r2SCAN predicts that Al₂GeO₅ (C2/c) has a density of 4.76 g/cm³, an energy above competing phases of 29 meV/atom and a cohesive energy of 5.89 eV/atom. r2SCAN gives ScNiC₂ (Amm2) a net magnetic moment of 0.00 μB per atom. r2SCAN predicts that MgCu23Al8 (Fm-3m) has a shear modulus of 36.2 GPa and a Young's modulus of 100 GPa. r²SCAN+rVV10 gives IrPtSnSiSb (P2₁/c) a density of 11.08 g/cm³, an energy above competing phases of 48 meV/atom, a cohesive energy of 5.50 eV/atom and a states at Fermi level of 0.19 per eV per atom. r²SCAN+U+rVV10 predicts that PrCu3ScTc3O12 (P2/c) has a bulk modulus of 224 GPa. In experiments on SrO (Fm-3m), the cohesive energy is 240.9 kcal/mol (experimental atomization energy per formula unit). In experiments on SrO (cubic, Fm-3m), the density is 5.1 g/cm³ (298 K). r2SCAN gives SrO (P4/nmm) a density of 5.16 g/cm³, an energy above competing phases of 286 meV/atom and a cohesive energy of 5.01 eV/atom. r²SCAN+U predicts that CrRuO4 (C2/m) has a formation energy of -1.70 eV per atom. r²SCAN+rVV10 gives Y2Te2S (R-3m) a volume of 30.4 Å³ per atom. Measurements on GaAl3O6 (alloy, R-3c) find a band gap of 7.88 eV (film, XPS energy-loss onset). r²SCAN+rVV10 predicts that GaAl₃O₆ (I4₁/amd) has a calculated least direct gap of 5.09 eV. r²SCAN+U gives Fe10V9O30 (P1) an energy above competing phases of 38 meV/atom. r2SCAN predicts that BaCoGaN₂ (C2/c) has a volume of 15.9 Å³ per atom. r²SCAN+rVV10 predicts that MgScCl4 (P-3m1) has a volume of 22.0 Å³ per atom.